NaAsSe2 in No. 9 / r²SCAN+rVV10 / density 4.12 g/cm³ / energy above competing phases -34 meV/atom / cohesive energy 3.04 eV/atom
Ga5Sc3O12 in No. 6 / DFT (r2SCAN) / hole mass in the heaviest direction 29.13 mₑ / holes' distance to the next band at their edge 0.20 eV / electrons' least distance to the next band, among the states near their edge 0.75 eV / holes' least distance to the next band, among the states near their edge 0.04 eV / distance from the electrons' edge to the other spin's 0.00 eV / distance from the holes' edge to the other spin's 0.00 eV
Y2ReOs2Al in C2/m / DFT (r2SCAN) (remark: the magnetic order is undecided) / magnetic moment 0.1 μB per atom
SnHg2Cl6 in No. 12 / DFT (r2SCAN) / magnetic moment 0.0 μB per atom
PrB2C2 in No. 127 / r²SCAN+rVV10 (remark: 4f moments left out) / magnetic moment 0.0 μB per atom
Li2BrO4Cl in No. 8 / r²SCAN+rVV10 / static dielectric constant 5
parkerite-type Bi2Pd3Se2 / DFT (r2SCAN) / spin polarisation of the current, negative for the minority spin 0.0 % / lowest plasma frequency of any direction 2.94 eV / highest plasma frequency of any direction 3.88 eV / resistivity times mean free path 26.4 10⁻¹⁶ Ω m² / resistivity times mean free path, along the best axis 21.6 10⁻¹⁶ Ω m² / resistivity times mean free path, along the worst axis 34.3 10⁻¹⁶ Ω m²
LiICl2 in No. 166 / DFT (r2SCAN) / electronic permittivity 3.73
zirconium tetrachloride (ZrCl4) in No. 65 / r²SCAN+D4 / static dielectric constant 14
BaAu2S4O16 in No. 97 / r²SCAN+rVV10 / density 4.20 g/cm³ / energy above competing phases 21 meV/atom / cohesive energy 4.32 eV/atom
Ca2LiSiN3 in No. 15 / DD-r²SCANH / calculated band gap 4.5 eV
InZn2Ge2As5 in No. 20 / r²SCAN+rVV10 / volume 23 Å³ per atom
Pb2BO6I in No. 143 / r²SCAN+rVV10 / formation energy -1.2 eV per atom
Co2LuLiB8 in No. 38 / DFT (r2SCAN) / energy above competing phases 57 meV/atom / states at Fermi level 0.16 per eV per atom
indium antimonate (InSbO4) in No. 13 / DFT (r2SCAN) / calculated band gap 1.9 eV
CaBaNCl in No. 166, spin polarization neglected / r²SCAN+rVV10 / formation energy -1.7 eV per atom
strontium azide (Sr(N3)2) in No. 140 / DFT (r2SCAN) / electronic permittivity 2.69 / lowest optical vibration at Γ 39 cm⁻¹ / highest vibration at Γ, with the longitudinal shift 2281 cm⁻¹
AlI2Br in No. 36 / r²SCAN+D4 / formation energy -0.9 eV per atom
cubic perovskite cesium europium chloride / DFT-LDA / depth of absorption at 30.4 nm by TDDFT 61.5 nm / depth of absorption at 58.4 nm by TDDFT 15.6 nm / reflectance at 30.4 nm by TDDFT 0.46 % / reflectance at 58.4 nm by TDDFT 3.0 % / depth of absorption at 30.4 nm over that at 58.4 nm 3.9
Ag3Y2La in No. 164 / DFT (r2SCAN) / phonon-limited resistivity at 300 K along the best direction in r2SCAN 28.45 μΩ cm / ratio of the highest to the lowest resistivity by direction in r2SCAN 1.18 / phonon-limited resistivity at 77 K by Ziman's formula in r2SCAN 6.97 μΩ cm / rise of the phonon-limited resistivity with temperature at 300 K in r2SCAN 0.341 % per K / Drude lifetime of the electrons at 300 K in r2SCAN 8.3 fs / plasma energy in r2SCAN 4.33 eV
NaBa2HF6 in No. 12 / DFT (r2SCAN) / volume 16 Å³ per atom
Tl2MgSr in No. 225 / DFT (PBEsol) / density 7.88 g/cm³ / states at Fermi level 0.28 per eV per atom
ZrZnIn2 in P4/mmm / DFT (r2SCAN) / magnetic moment 0.0 μB per atom
Zr3O in R-3c / r²SCAN+rVV10 / volume 18 Å³ per atom; vs experimental value: volume 17.83 Å³/atom (diffraction)